Crystal  Symmetry  Case  expt.  Functional  Remark  Volume per atom [Å3/atom]
Al3P2Sb  P3m1  -1.6% uniaxial strain along [11-20]  -  DFT (r2SCAN)  -  23.0
trigonal GaAl2N3 (gallium aluminum nitride)  P-3m1, no. 164  -  -  PET-OMAD-S (machine-learned potential)  -  8.7
tetragonal Sr2HfS4 (strontium hafnium sulfide)  I4/mmm, no. 139  -  -  DFT-LDA  -  24.4
orthorhombic IrB (iridium boride)  Pnma, no. 62  -  -  optB88-vdW  doubtful  11.7
hexagonal Cr3N (chromium nitride)  P6322, no. 182  -  -  DFT-LDA  -  9.7
PdNiAuIn  Pmmm  -3% biaxial strain in the (001) plane  -  SevenNet-0 (machine-learned potential)  doubtful: it relaxed to a cell whose proportions differ from the given one's by over 8%  15.8
hexagonal Ta4ZnC2P  P-6m2, no. 187  -  -  hybrid DFT (HSE06)  -  13.9
hexagonal TiAg3 intermetallic  P63/mmc, no. 194  (0001) biaxial strain, ε = -2%  -  DFT (r2SCAN)  doubtful  16.8
hexagonal BaAu3B2 (barium gold boride)  P6/mmm, no. 191  -  -  DFT (PBEsol)  -  16.3
tetragonal Rb2AgCl7 (rubidium silver chloride)  I4/mmm, no. 139  -  -  PET-MAD-S 1.6+D3(BJ) (machine-learned potential)  -  29.4
monoclinic PbS (lead sulfide)  P21/m, no. 11  P = 3 GPa  PbS (Fm-3m) at ambient pressure: volume 26.06 Å³/atom (250 K, diffraction)  optB86b-vdW  -  26.7
tetragonal LiAuAl2S4 (lithium gold aluminum sulfide)  I-4, no. 82  -  -  r²SCAN+D3(BJ)  -  19.9
NiCu  Pm-3m  -  -  DFT-LDA  -  10.5
rhombohedral Sr3Lu4O9 (strontium lutetium oxide)  R3, no. 146  -  -  PBEsol+D3(BJ)  -  14.9
ZnMnF6  R-3  -  -  hybrid DFT (HSE06)  -  12.5
cubic MgZrPtAg intermetallic  F-43m, no. 216  -  -  optB86b-vdW  -  17.9